Calculated properties

## ordered Sn$_{0.5}$Ge$_{2.5}$Pb$_{2}$ (No. 82)
rSCAN results
formation energy per atom: 0.21 eV atom⁻¹

## α-tin monoxide (No. 129)
r²SCAN+rVV10 results
remark: without LO-TO splitting
highest phonon wavenumber at q = 0 (without LO–TO splitting): 480 cm⁻¹

## Sc2Pd3Al3 (P-4m2), +0.75% biaxial strain in the (001) plane
GGA-PBEsol results
electronic DOS in a window of about ±0.2 eV centered on the Fermi energy: 0.749 states/eV per atom
strain energy E$_{s}$: 0.917 meV/atom
⟨σ$_{∥}$⟩ (tension positive): 1.087 GPa

## ordered Sc$_{0.5}$Al$_{0.5}$N (No. 123)
GGA-PBEsol results
volumetric mass density: 4.171 g/cm³
avg. NN distance r$_{NN}$: 2.147 Å
a-axis length: 3.037 Å
unit cell dimension c: 4.315 Å
mean Al-site bond distance (CN = 6): 2.151 Å

## Au$_{2}$NiSn (No. 216)
GGA-PBEsol results
volumetric mass density: 14.28 g/cm³
avg. NN distance r$_{NN}$: 2.784 Å
a-axis length: 6.429 Å
mean Au-site bond distance (CN = 8): 2.784 Å

## manganese titanate-I
rSCAN results
largest single-site spin moment (m$_{max}$): 4.039 μB
measured: ordered moment = 4.55 μB (I, for Mn, neutron diffraction)

## W$_{3}$Ag (No. 166)
GGA-PBE results
electronic DOS in a window of about ±0.2 eV centered on the Fermi energy: 0.577 states/eV per atom
average v$_{F}$: 4.739 10⁵ m/s

## GaAl2P3 (P3m1)
GGA-PBE results
volume per atom: 20.9 Å^3/atom

## K2NiF4-type dicalcium silicate (No. 139), (110) plane strained biaxially by +2%
GGA-PBEsol results
remark: without LO-TO splitting
highest phonon wavenumber at q = 0 (without LO–TO splitting): 732 cm⁻¹

## cubic pyrochlore lead pyrotantalate
HSE06@PBE results
theoretical band gap E$_{g}$: 3.02 eV

## indium antimonide-I, [111] axis strained uniaxially by -1%
PBE+D3 results
volume per atom: 35.8 Å^3/atom
measured: unstrained InSb (F-43m): volume = 34.12 Å³/atom (diffraction)

## ordered WS$_{1.75}$Se$_{0.25}$ (No. 156)
PBE+D3(BJ) results
volume per atom: 17.7 Å^3/atom

## CoGeTe2 (C2/m)
MACE-MPA-0 (machine-learned potential) results
volume per atom: 21.9 Å^3/atom

## tetragonal barium titanate, under 2.5 GPa
PET-OMat-S (machine-learned potential) results
volume per atom: 13.2 Å^3/atom
measured: BaTiO3 (P4mm) at ambient pressure: volume = 12.85 Å³/atom (diffraction)

## PbAl$_{2}$S$_{4}$ (No. 66), (001) plane strained biaxially by +2%
GGA-PBE results
directionally averaged hole effective mass (harmonic mean): 0.832 m0

## CrFeZn$_{2}$ (No. 123)
GGA-PBEsol results
remark: not the ground state
net magnetization: 1.26 Bohr magnetons per atom

## chalcopyrite silver aluminum telluride, [100] axis strained uniaxially by -1.5%
DFT-LDA results
volume per atom: 28.9 Å^3/atom
measured: unstrained AgAlTe2 (I-42d): volume = 29.31 Å³/atom (diffraction)

## PdPtMn$_{2}$ (No. 216)
GGA-PBEsol results
remark: not the ground state
volumetric mass density: 11.93 g/cm³
avg. NN distance r$_{NN}$: 2.650 Å
a-axis length: 6.119 Å
mean Pd-site bond distance (CN = 8): 2.650 Å

## Ca$_{2}$TiRuO$_{6}$ (No. 87)
SevenNet-0 (machine-learned potential) results
volume per atom: 11.7 Å^3/atom

## Ti4Cr3N7 (C2/m)
GGA-PBEsol results
theoretical band gap E$_{g}$: 0.00 eV

## InAl$_{2}$SbAs$_{2}$ (No. 44)
GGA-PBE results
directionally averaged hole effective mass (harmonic mean): 0.087 m0

## InScPI (No. 187)
rev-vdW-DF2 results
electronic DOS in a window of about ±0.2 eV centered on the Fermi energy: 0.353 states/eV per atom

## silver antimony sulfide (No. 47)
GGA-PBEsol results
electronic DOS in a window of about ±0.2 eV centered on the Fermi energy: 0.513 states/eV per atom
average v$_{F}$: 5.486 10⁵ m/s

## WRe (No. 156), under 16 GPa
DFT-LDA results
electronic DOS in a window of about ±0.2 eV centered on the Fermi energy: 0.901 states/eV per atom
H − H(CsCl-type): 158.9 meV/atom